fergusonite LaNbO₄ (C2/c, #15), -2% (010) biaxial strain / PET-OMAD-S (machine-learned potential) / cell volume per atom 14 A^3/atom; vs measured: unstrained LaNbO4 (C2/c): volume = 13.85 Å³/atom (diffraction)
PdIn (R3̄m, #166) / CHGNet 0.3.0 (machine-learned potential) / cell volume per atom 19 A^3/atom
Na₄Au₂PAs (Amm2, #38) / PBEsol+D3(BJ)-ATM+SOC / cell volume per atom 20 A^3/atom
Ti₅Mo (P4/mmm, #123) / r2SCAN+SOC / cell volume per atom 17 A^3/atom
NaTbO₂ (I4₁/amd, #141), +0.5% (001) biaxial strain / DFT (PBEsol) / cell volume per atom 14 A^3/atom
CdGeAsSb (Cc), +2% biaxial strain in the (100) plane / DFT (r2SCAN) / cell volume per atom 29 A^3/atom
Mg₆SeTe₅ (R3, #146), +3% (101̄0) biaxial strain / PET-OMat-S (machine-learned potential) / cell volume per atom 34 A^3/atom
BaLaS₂F (P4/nmm, #129) / DFT (r2SCAN) / cell volume per atom 26 A^3/atom
NbMoSi (Ima2, #46) / DFT (PBEsol) / cell volume per atom 15 A^3/atom
KBa₂O₆I (Fm3̄m, #225) / DFT (r2SCAN) / cell volume per atom 16 A^3/atom
CsKLi₂ZrSe₄ (P2, #3) / hybrid DFT (HSE06) / cell volume per atom 31 A^3/atom
TaW₆ (R3̄m, #166) / DFT (r2SCAN) / cell volume per atom 16 A^3/atom
hexagonal diamond Si (P63/mmc), +1.5% biaxial strain in the (0001) plane / SCC-DFTB (tight binding) / cell volume per atom 21 A^3/atom; vs measured: unstrained Si (Fd-3m): volume = 20.02 Å³/atom (298 K, diffraction)
SrCdSi (I4̄m2, #119) / TM / cell volume per atom 26 A^3/atom
InGaAlSb₃ (P3m1, #156) / N12 / cell volume per atom 31 A^3/atom
ZnSi (R3̄m, #166) / BEEF-vdW / cell volume per atom 15 A^3/atom
VN₂S₆ (R3, #146), +2.25% (0001) biaxial strain / HSE06+D3(BJ) / cell volume per atom 17 A^3/atom
Ga₄TeSe₂S (Pm, #6) / DFT (LDA) / cell volume per atom 25 A^3/atom
Ga₂BP₃ (P3m1, #156), -1.5% (0001) biaxial strain / DFT (r2SCAN) / cell volume per atom 17 A^3/atom
ZrTaRu2 (P4/mmm) / DFT (LDA) / cell volume per atom 16 A^3/atom
Ni₅SiAs (P4/mmm, #123), under uniaxial strain of -1% in the [001] direction / PET-OMat-S (machine-learned potential) / cell volume per atom 12 A^3/atom
Hg₂SnGeP₄ (I4̄, #82) / r2SCAN+D3(BJ)-ATM / cell volume per atom 24 A^3/atom
rock-salt BaO, under uniaxial strain of +1.6% in the [001] direction / DFT (r2SCAN) / cell volume per atom 21 A^3/atom
Rb₂Ca₂H₄ClF (I4/mmm, #139) / DFT (PBEsol) / cell volume per atom 20 A^3/atom
La2Rh4NiPdB2 (I4/mmm) / vdW-DF3-opt2 / cell volume per atom 15 A^3/atom
LaMnBiO₆ (P312, #149) / hybrid DFT (HSE06) (remark: not the ground state) / cell volume per atom 14 A^3/atom
Pd3Mg2In (P-3m1) / DFT (PBEsol) / cell volume per atom 16 A^3/atom
CrCo5 (P4/mmm) / MEAM (force field) / cell volume per atom 11 A^3/atom
Zn₂AsBr (I4̄2d, #122) / r2SCAN+rVV10 / cell volume per atom 24 A^3/atom
Ti2RhCuAl2 (P-6m2) / DFT (r2SCAN) / cell volume per atom 15 A^3/atom
WNbRuCu (P2/m, #10) / MACE-MPA-0 (machine-learned potential) / cell volume per atom 15 A^3/atom
ordered Ba₀.₅Sr₀.₂₅Ca₀.₂₅ (Imm2, #44) / SOGGA / cell volume per atom 51 A^3/atom